Computed values

compound  symmetry  system  method  theoretical band-gap energy [eV]  observed
Cl₆CsPu  Pmmn, #59  -  r2SCAN  1.2  -
PKU-5 (Al4B6O15)  -  -  r2SCAN0  9.0  -
CsK3O2  P-3m1  -  HSE06  1.7  -
Li2Zn(CO3)2  R-3  -  HSE06  5.7  -
LaZrN2Cl  P3m1  -  r2SCANh  2.6  -
cubic diamond (carbon)  -  -  HSE06  5.3  band gap = 5.45 eV (diamond, undoped)
InLiRhTa  F4̄3m, #216  -  r2SCAN  1.2  -
Cs2AuIF8  Immm  -  HSE06  3.3  -
Mn2ZnAs2  P-4m2  -  r2SCAN+rVV10  0.0  -
bismuth oxysulphide (Bi₂O₂S)  Pnma, #62  -  HSE06  1.6  -
vacancy-ordered double perovskite cesium hexabromoplatinate(IV)  -  -  HSE06  2.3  optical gap = 1.88 eV (powder)
NiAlSi  P4/nmm  no spin  r2SCAN  0.0  -